Formula, Symmetry, Case, expt., Functional, Remark, Top optical phonon [cm⁻¹]
InSb-IV, Cmcm, "+2.4% uniaxial strain along [001], other dimensions held", unstrained InSb (F-43m): highest zone-centre phonon = 184.8 cm⁻¹, DFT-r2SCAN, without LO-TO splitting, 152
Hf2Mn3Ga, R-3m, "+1% biaxial strain in the (0001) plane, other dimensions held", -, DFT-PBEsol, without LO-TO splitting, 341
galena (PbS), Fm-3m, +4.5% shear strain between [110] and [001], unstrained PbS (Fm-3m): highest zone-centre phonon = 65 cm⁻¹ (at 300 K), r²SCAN+rVV10, without LO-TO splitting, 75
rubidium thallium sulfide (RbTlS5), Cm, -, -, DFT (LDA), without LO-TO splitting, 472
TiMo2Si2C5, P3m1, -, -, DFT-HSE06, without LO-TO splitting, 812
Au2AgZn intermetallic, P4/mmm, -, -, MACE-MPA-0 (machine-learned potential), without LO-TO splitting, 152
yttrium lead oxide (Y5Pb2O12), C2/m, -, -, DFT-r2SCAN, without LO-TO splitting, 641
yttrium indium gallium phosphide (Y6In2GaP3), C2/m, -0.5% biaxial strain in the (010) plane, -, DFT-PBEsol, without LO-TO splitting, 321
SnSTe, P63mc, +2% uniaxial strain along [1-100], -, r²SCAN+D3(BJ), without LO-TO splitting, 285
BeCd4Se3Te2, Imm2, -, -, DFT-PBEsol, without LO-TO splitting, 435
potassium gold copper sulfide (K2AuCuS2), C2/m, -, -, r²SCAN+D3(BJ), without LO-TO splitting, 402
Ba2ZnIn, Fm-3m, -, -, DFT-HSE06, without LO-TO splitting, 93
TlPS2TeSe, P1, -, -, PET-OMAD-S (machine-learned potential), without LO-TO splitting, 508
RbC2N2Br, C2/m, -, -, DFT-PBEsol, without LO-TO splitting, 2138
ZrHfZn4 intermetallic, F-43m, on the lattice of ZrTiZn4, -, DFT-r2SCAN, without LO-TO splitting, 293
Ta2CoAl3 intermetallic, R-3m, "+1% uniaxial strain along [11-20], other dimensions held", -, DFT-r2SCAN, without LO-TO splitting, 547